Compound, Symmetry, Method, Result, experiment
anatase TiO2, "I4_1/amd, tetragonal", HSE06, ε(0) 42.2, static permittivity = 31 (anatase)
cubic Gd2Ge2O7, -, "r2SCAN, at 300 K with vibrations", phonon-corrected volume V at 300 K from the r2SCAN meta-GGA 11.51 Å³ per atom, Gd2Ge2O7 (P1): volume = 13.02 Å³/atom (diffraction)